compound  symmetry  experimental value  theory  remark  result
rutile tin dioxide  P4_2/mnm  band gap = 3.6 eV (bulk)  r2SCAN0  -  calculated band gap Eg 4.4 eV
Al1 Ca1 Cl6 In1  P312  -  optPBE-vdW  doubtful  directional harmonic mean hole mass ⟨1/mh*⟩⁻¹ 0.888 m0
Na2 Sb1 Sc1 Te4  P2/m  -  PBEsol  -  volume 30 Å^3/atom
Ba2LaNbO6  C2/m  static permittivity = 45 (Hakki-Coleman resonator)  r2SCAN  -  static dielectric constant ε0 47